DFT results

Within PBE0, InTaS2Se2 [Pm, no. 6] ((100)-plane biaxial strain: +1%) is found to have a computed Eg^dir of 1.598 eV.

Within DFT (r2SCAN), SiGe [Pmma, no. 51] is found to have a computed Eg^dir of 0.803 eV.

Within GW (G0W0@PBE), AlBP2 [P3m1] is found to have a computed Eg^dir of 2.086 eV.

Within MS2, HfC [P63mc] is found to have a computed Eg^dir of 0.978 eV.

S [P3_221, no. 154] ([1-100] axis strained uniaxially by -3%) was studied in PBE+D3(BJ), where its computed Eg^dir equals 2.020 eV.

Within GW (G0W0@PBEsol), O3-NaRhO2 is found to have a computed Eg^dir of 2.627 eV. In the lab, NaRhO2 (R-3m) shows a band gap of 1.8 eV (298 K, UV-vis diffuse reflectance).

GaN ([0001] axis strained uniaxially by -1%) was studied in DFT (PBEsol), where its computed Eg^dir equals 1.956 eV. Experiment gives unstrained GaN (wurtzite, P63mc) a band gap of 3.42 eV.

Within GLLB-SC, Mo4Se3Te5 [P3m1] is found to have a computed Eg^dir of 0.828 eV.